PBEsol predicts that TlGaTe2 [I4/mcm] has an atomic volume of 29.3 Å³/atom. In experiments on it, the volume is 30.48 Å³/atom (diffraction). r2SCAN gives a (0001)-oriented film of Pb3Sn (thickness of about 11 Å, with substitution of the outermost Pb by Cu) a DOS within ~0.2 eV of E_F of 0.473 states/eV per atom. PBEsol predicts that Fe2CoPd [#123] has a unit-cell edge length a of 2.693 Å, a lattice constant c of 6.667 Å, a density of 9.512 g/cc, an avg. NN distance r_NN of 2.477 Å and a minimum interatomic distance of 2.420 Å. PBEsol predicts that the (100) ε-Cu3Sn surface [#59] (slab thickness = 4.3 Å) has a work function φ of 4.67 eV. PBEsol predicts that ferroelectric lithium tantalate [#161] has a stiffness matrix element C44 of 97.53 GPa, a Poisson's ratio (Hill) of 0.216, a longitudinal sound velocity v_l (polycrystalline) of 5.824 km/s, a transverse wave speed c_T in a polycrystalline solid of 3.505 km/s and a θ_D^el of 526.5 K. Experiment gives LiTaO3 (R3c) a C44 of 94 GPa (single crystal, 298 K, constant field), a Poisson's ratio of 0.207 (trigonal, 298 K, Hill average of single-crystal elastic constants), a longitudinal speed of sound of 6.19 km/s (acoustic velocity for backward Brillouin scattering), a transverse speed of sound of 3.6 km/s and a Debye temperature of 452 K (diffraction, tantalum-rich crystal, X-ray Debye-Waller factor). r2SCAN predicts that a (001) film of AlN (about 8 Å thick, with Ga for the outermost Al) has a VBM depth below vacuum of 4.25 eV. rVV10 predicts that a (110)-oriented film of Co2Pd (slab thickness ca. 7 Å, Miller indices {100} in the underlying cubic lattice, Ir substitution at the outermost Pd positions) has a net magnetization of 1.36 Bohr magnetons per atom. PET-OMat-S (machine-learned potential) gives a substitutional Pt impurity at the Ni site (site 3 of 3) in CuNiS2 [#156] (sublattice concentration 1/9) a substitution energy E_sub of 0.40 eV. LDA predicts that PbSnSe2 [#25] has an atomic volume of 26.7 Å³/atom. PBE0 predicts that Pb substituting for Bi (6-fold site) in LaBi2FeO6 [R3] (1 in 8) has a total spin magnetic moment of the cell of 19 μ_B and a max. atomic spin moment m_s of 4.202 μ_B. WC predicts that the (110) surface of HfTi2N3 [I4/mmm] (8.7 Å film) (remark: doubtful: it includes the strain energy of another functional's geometry) has a surface energy of 1.66 J/m2. r²SCAN+D3(BJ) gives Hf2ZrTiS8 [#10] a formation energy from the elements of -1.80 eV/atom. TPSS gives CsCdBr3 [P63/mmc] (remark: doubtful: it includes the strain energy of another functional's geometry) a formation energy from the elements of -1.37 eV/atom. Experimentally, it has a formation enthalpy of -743 kJ/mol, or -1.54 eV/atom (powder, 298.1 K, solution calorimetry). PBE gives Co2TiSnO6 [R3] (remark: doubtful: it includes the strain energy of another functional's geometry) a formation energy from the elements of -1.55 eV/atom. SevenNet-0 (machine-learned potential) predicts that a neutral Ga vacancy in GaScN2 [#115] (supercell size: 32 atoms, reference: pure elements) has a formation energy of 6.05 eV. r2SCAN predicts that MgSnPbBr6 [#149] has a highest zone-center phonon frequency of the computed cell of 190.8 cm^-1 and an energy relative to the composition-weighted average of MgSn2Br6 and MgPb2Br6 in their P-31m forms of 0.102 meV per atom. PET-OMat-S (machine-learned potential) gives a substitutional Nb impurity at the Hf site in cubic Laves phase HfMo2 (sublattice concentration 1/8) a substitution energy E_sub of 0.60 eV. PW91 predicts that bcc Fe [Im-3m] has a DOS within ~0.2 eV of E_F of 0.993 states/eV per atom, a ⟨v_F⟩ of 3.950 10⁵ m/s, a spin polarization ratio near the Fermi energy of 45.37 % and a max. atomic spin moment m_s of 2.143 μ_B. Measurements on Fe (Im-3m) find an ordered moment of 2.2 μB (bcc, for Fe, 0 K, neutron diffraction). PBEsol gives Sn3Si5 [P-43m] a formation energy from the elements of 0.13 eV/atom. PBE+D3(BJ) gives a substitutional As impurity at the S site (site 5 of 6) in Sb4S3Se3 [#6] (sublattice concentration 1/12) a unit-cell edge length a of 11.02 Å, a cell length b of 3.914 Å, a lattice constant c of 11.60 Å, an average distance from the dopant site to its 3 nearest neighbors of 2.728 Å and a relative change in mean atomic volume of -0.195 %. PBE+D4 gives a neutral Sb vacancy (next to 1 Al and 3 In) in InAlSb2 [#160] (28 atoms per supercell) a calculated widest DOS gap near the Fermi level E_F of 0.532 eV and a calculated highest occupied to lowest unoccupied eigenvalue gap of 0.000 eV. vdW-DF2 gives 2H-MoTe2 [P63/mmc] (under +2% of biaxial strain in the (0001) plane) a calculated widest DOS gap near the Fermi level E_F of 0.592 eV and a calculated highest occupied to lowest unoccupied eigenvalue gap of 0.592 eV. Measurements on MoTe2 (P63/mmc) find a band gap of 1.04 eV (unstrained, layered flake in photodetector). r2SCAN gives MgZnO2 [#156] ((0001) biaxial strain, ε_∥ = -1%) a calculated widest DOS gap near the Fermi level E_F of 2.219 eV and a calculated highest occupied to lowest unoccupied eigenvalue gap of 2.219 eV. Experiment gives Mg0.5Zn0.5O (alloy) a band gap of 4.5 eV (film). PW91 predicts that the (010) surface of CuAl4 [Immm] (7.7 Å film) (remark: doubtful) has a DOS within ~0.2 eV of E_F of 0.387 states/eV per atom.